Computed values

formula; space group; system; measured; theory; volume [Å³ per atom]
CdBa2H6; Fm-3m; -; -; vdW-DF3-opt2; 14.9
Al3CuRu2W2; P4mm; -; -; LAK; 14.9
CdAg2SiSe3Te; Cm; -; -; r2SCAN; 27.1
ordered Hf0.2Zr0.8Se2; P-3m1; +2% uniaxial strain along [11-20]; -; r²SCAN+rVV10; 25.8
H2AlBr5; P1; -; -; PET-OMat-S+D3(BJ) (machine-learned potential); 27.4
CdLi2GeSe4; I-42m; -; -; PET-OMat-S (machine-learned potential); 22.8
Sc2Hf2O7; Fd-3m; -; -; SevenNet-l3i5 (machine-learned potential); 12.2
ordered Ba1.25Sr0.75Au; Cm; -; -; PBEsol; 44.5
ZnTe (zinc telluride); F-43m; -0.8% uniaxial strain along [111]; unstrained ZnTe (F-43m): volume = 28.22 Å³/atom (diffraction); PBEsol+D3(BJ); 26.7
Mg2LaSi2; I4/mmm; -; -; PBEsol; 21.1
ordered Ga0.75Al0.25N; Pm; -; -; PBEsol; 11.1
Mo2W; Fmmm; -; -; r2SCAN; 15.7
RbCsSb2STe3; P1; -; -; AM05; 43.6
AgTi2H2; I4/mmm; -; -; LDA; 10.4
WNb2Si6; C222; -; -; r²SCAN+SOC; 14.1
Pd2Hf; Fddd; -; -; PBEsol; 16.4